DFT results

monoclinic Sn₂Si₄C₅Ge (space group Pm), -1% uniaxial deformation along [100] | PBE | average volume per atom: 13.8 Å³ per atom
monoclinic TaPb₂LaO₆ (space group C2/m) | MACE-MPA-0 (machine-learned potential) | lowest optical-branch frequency at the BZ center (negative for an imaginary mode): -47.14 cm^-1
orthorhombic TaYSr₂F₁₂ (space group C222) | PBEsol | average volume per atom: 13.9 Å³ per atom
TcN (space group F-43m) | vdW-DF2 | average volume per atom: 13.0 Å³ per atom
rhombohedral ordered Ti₀.₅Zr₀.₅O₂ (space group R3̄m), under an applied pressure of 5 GPa | PET-OMat-S (machine-learned potential) | average volume per atom: 10.1 Å³ per atom
CdHgZnS3 (space group P3m1), -2.4% biaxial strain in the (0001) plane | PBE0 | calculated band gap: 1.99 eV
tetragonal LaPO₄ (space group I4₁/amd) | MACE-MPA-0+D3(BJ) (machine-learned potential) | E_form: -3.27 eV atom⁻¹ [measured: LaPO4 (P21/c): formation enthalpy -1994 kJ/mol (powder, 298 K, oxide melt solution calorimetry)]
HfS3, sheet | PBE | electron affinity (EA): 4.82 eV